Simulation summary

compound & space group & method & bulk modulus [GPa] & measured \\
\hline
Sr₂Th₄H₁₃ & P4mm, no. 99 & r2SCAN meta-GGA & 68 & - \\
NiMo₃Te₄ & P1̄, no. 2 & r²SCAN+rVV10 & 59 & - \\
HgMnS₂ & R3m, no. 160 & r2SCAN meta-GGA & 59 & - \\
Cu₂GaO₄ & Imma, no. 74 & r²SCAN+U+rVV10 & 197 & - \\
Mn₂Pt₄ZnGa & P4/mmm, no. 123 & r2SCAN meta-GGA & 188 & - \\
HfTaMoFe₆ & I4₁md, no. 109 & r2SCAN meta-GGA & 180 & - \\
Ta₂MnNi₆Ga₃ & I4/mmm, no. 139 & r2SCAN meta-GGA & 184 & - \\
Sn₃Sb₂Te₆ & R3̄m, no. 166 & r²SCAN+rVV10 & 37 & - \\
BiNi₂ScO₆ & R3, no. 146 & r²SCAN+U & 171 & - \\
Ta₁₉Ir₁₈Cu₃ & P4/mmm, no. 123 & r2SCAN meta-GGA & 279 & - \\
NaTaN₂ & R3̄m, no. 166 & r2SCAN meta-GGA & 148 & - \\
Sr₂La₂Mn₃AlSi₄B₁₂ & C2, no. 5 & r2SCAN meta-GGA & 116 & - \\
RaAt₂ & Fm3̄m, no. 225 & r2SCAN meta-GGA & 18 & - \\
RaAu2S2 & I41/amd & r2SCAN meta-GGA & 37 & - \\
Fe₂Si₂O₇ & Aea2, no. 41 & r²SCAN+U & 46 & - \\
bcc cobalt metal & - & r2SCAN meta-GGA & 209 & Co (hcp, P63/mmc): bulk modulus = 190.3 GPa (298 K, self-consistent average of single-crystal elastic constants) \\
V₃CoNi₂Si₃ & Amm2, no. 38 & DFT (PBEsol) & 215 & - \\
Ti₃W₂B₄C₃ & P6̄m2, no. 187 & r2SCAN meta-GGA & 299 & - \\
HfN & P63/mmc & r2SCAN meta-GGA & 274 & HfN (rock salt, Fm-3m): bulk modulus = 306 GPa (from single-crystal elastic constants) \\
VCr₃Si₈ & P4/mmm, no. 123 & r2SCAN meta-GGA & 205 & - \\
Ho₃Hf₅Os₈ & Pm3̄m, no. 221 & r2SCAN meta-GGA & 203 & - \\
Zr4TaN4 & I4/m & r2SCAN meta-GGA & 244 & - \\
Cu3Sn & Cmcm & r2SCAN meta-GGA & 125 & bulk modulus = 113.8 GPa (by the pulse-echo method) \\
YFeAl & Imma & r2SCAN meta-GGA & 82 & - \\
Fe7V3O16 & P1 & r²SCAN+U & 159 & - \\
LuScFe₈B₂ & P6/mmm, no. 191 & r2SCAN meta-GGA & 162 & - \\
ZrMnOs & Imma, no. 74 & r2SCAN meta-GGA & 181 & - \\
TaRu & P2/m, no. 10 & r2SCAN meta-GGA & 270 & - \\
CaCu₃SnTc₃O₁₂ & Pmmn, no. 59 & r²SCAN+U & 221 & - \\
ZnGeSb₂ & P2₁/m, no. 11 & r²SCAN+rVV10 & 54 & - \\
Zr3Nb2Sn2Si & I4/m & r2SCAN meta-GGA & 134 & - \\
Fe3Ge & Pm-3m & DFT (PBEsol) & 212 & - \\